Formula, Space group, Method, Result, experiment
gallium mononitride, -, Stillinger-Weber (force field), VRH shear modulus G 105.7 GPa; Young's modulus (Voigt–Reuss–Hill average) 270.8 GPa; stiffness matrix element C11 353.4 GPa; stiffness matrix element C12 140.0 GPa; stiffness matrix element C13 124.0 GPa; stiffness matrix element C33 369.5 GPa, "shear modulus 121 GPa (wurtzite, single crystal, indentation), Young's modulus 290 GPa, C11 377 GPa (hexagonal, single crystal), C12 145 GPa (wurtzite), C13 106 GPa (single crystal, 300 K), C33 398 GPa (wurtzite, single crystal, bulk)"
Sr2CdReO6, Fm-3m, SevenNet-l3i5 (machine-learned potential), VRH shear modulus G 17.45 GPa; Young's modulus (Voigt–Reuss–Hill average) 50.04 GPa; stiffness matrix element C11 206.2 GPa; stiffness matrix element C12 86.34 GPa; stiffness matrix element C44 5.01 GPa; Voigt-Reuss-Hill Poisson ratio ν_VRH 0.434, -
ordered W0.5Mo0.5Te2, P-6m2, rVV10, VRH shear modulus G 27.04 GPa; Young's modulus (Voigt–Reuss–Hill average) 66.28 GPa; stiffness matrix element C11 116.0 GPa; stiffness matrix element C12 28.56 GPa; stiffness matrix element C13 14.14 GPa, -
VFeSb, F-43m, DFT-PBEsol, VRH shear modulus G 66.76 GPa; Young's modulus (Voigt–Reuss–Hill average) 178.1 GPa; stiffness matrix element C11 309.6 GPa; stiffness matrix element C12 113.2 GPa; stiffness matrix element C44 51.34 GPa, -
SmTiO2S, P4/mmm, MACE-MPA-0 (machine-learned potential), VRH shear modulus G 51.70 GPa; Young's modulus (Voigt–Reuss–Hill average) 138.9 GPa; stiffness matrix element C11 283.1 GPa; stiffness matrix element C12 158.9 GPa; stiffness matrix element C13 74.34 GPa; stiffness matrix element C33 199.8 GPa, -
Co2AgCu intermetallic, P-6m2, EAM (force field), VRH shear modulus G 44.39 GPa; Young's modulus (Voigt–Reuss–Hill average) 120.5 GPa; stiffness matrix element C11 201.4 GPa; stiffness matrix element C12 124.1 GPa; stiffness matrix element C13 96.32 GPa; stiffness matrix element C33 230.1 GPa, -
CoNi3GeSi3, Pm, MACE-MPA-0 (machine-learned potential), VRH shear modulus G 73.05 GPa; Young's modulus (Voigt–Reuss–Hill average) 190.4 GPa; Voigt-Reuss-Hill Poisson ratio ν_VRH 0.303; aggregate compressional wave velocity VP 6.260 km s⁻¹; transverse elastic wave velocity in the polycrystal 3.328 km s⁻¹; Debye temperature from elastic constants 479.2 K, -
PtCoSi (platinum cobalt silicide), Pm, MACE-MPA-0 (machine-learned potential), VRH shear modulus G 61.29 GPa; Young's modulus (Voigt–Reuss–Hill average) 167.0 GPa; Voigt-Reuss-Hill Poisson ratio ν_VRH 0.362; aggregate compressional wave velocity VP 4.857 km s⁻¹; transverse elastic wave velocity in the polycrystal 2.258 km s⁻¹; Debye temperature from elastic constants 322.0 K, -
TaAg intermetallic, Cmmm, MACE-MPA-0 (machine-learned potential), VRH shear modulus G 30.32 GPa; Young's modulus (Voigt–Reuss–Hill average) 84.52 GPa, -
TiSn2S3Se3, P3m1, PET-OMat-S+D3(BJ) (machine-learned potential), VRH shear modulus G 20.91 GPa; Young's modulus (Voigt–Reuss–Hill average) 53.35 GPa; stiffness matrix element C11 112.2 GPa; stiffness matrix element C12 38.74 GPa; stiffness matrix element C13 15.42 GPa; stiffness matrix element C33 42.72 GPa, -
HfWGe2Si2, C2, PET-OMat-S (machine-learned potential), VRH shear modulus G 96.74 GPa; Young's modulus (Voigt–Reuss–Hill average) 240.2 GPa; Voigt-Reuss-Hill Poisson ratio ν_VRH 0.241; aggregate compressional wave velocity VP 5.339 km s⁻¹; transverse elastic wave velocity in the polycrystal 3.117 km s⁻¹; Debye temperature from elastic constants 411.3 K, -
Sm-type metallic lithium, -, PET-MAD-S 1.6 (machine-learned potential), VRH shear modulus G 6.39 GPa; Young's modulus (Voigt–Reuss–Hill average) 16.54 GPa; stiffness matrix element C11 23.83 GPa; stiffness matrix element C12 13.19 GPa; stiffness matrix element C13 3.91 GPa; stiffness matrix element C33 31.26 GPa, "Li (Im-3m): shear modulus 4.22 GPa; Li (bcc, Im-3m): Young's modulus 11.5 GPa"